Simulation summary

At the GGA-PBEsol level, Mg₅ZnSe₄Te₂ [P3m1] shows a hole conductivity effective mass (directional harmonic mean) of 0.487 m_e.
According to r²SCAN, AlIn₄P₄Sb [Imm2] (under an applied pressure of 2 GPa) (remark: doubtful) has a hole conductivity effective mass (directional harmonic mean) of 0.207 m_e.
According to optB88-vdW, post-perovskite MgGeO₃ (biaxially strained by -1% in the (001) plane) has a hole conductivity effective mass (directional harmonic mean) of 1.742 m_e.
According to GAM, BiSe2 [P-1] has a hole conductivity effective mass (directional harmonic mean) of 0.367 m_e.
According to r²SCAN, Ga₂SiO₅ [Pnma] (under an applied pressure of 6 GPa) has a hole conductivity effective mass (directional harmonic mean) of 3.098 m_e.
According to rVV10, WS₂ [P6̄m2] (under an applied pressure of 3 GPa) has a hole conductivity effective mass (directional harmonic mean) of 0.820 m_e. As measured, WS2 (single layer, P63/mmc) has a hole mass of 0.4 m_e (monolayer, film, 110 K, ARPES).
At the GGA-PBEsol level, LiLu2NbO6 [P21/c] (+0.8% biaxial strain in the (010) plane) (remark: doubtful) shows a hole conductivity effective mass (directional harmonic mean) of 2.213 m_e.
At the vdW-DF-C09 level, In4TeS3 [P21] shows a hole conductivity effective mass (directional harmonic mean) of 0.646 m_e.
At the GGA-PBEsol level, Ag₂SiO₃ [P2₁2₁2₁] shows a hole conductivity effective mass (directional harmonic mean) of 1.656 m_e.
According to DFT-LDA, C6Al2Cl10N2S4 [P-1] (at 1 GPa) has a hole conductivity effective mass (directional harmonic mean) of 2.623 m_e.
According to GLLB-SC, ordered MgSe₀.₅S₀.₅ [P4̄m2] (uniaxial strain ε = -2% along [100]) (remark: doubtful) has a hole conductivity effective mass (directional harmonic mean) of 0.722 m_e.
At the HSE level, HgPb₅S₆ [C2/m] (biaxially strained by -0.8% in the (001) plane) (remark: doubtful) shows a hole conductivity effective mass (directional harmonic mean) of 0.243 m_e.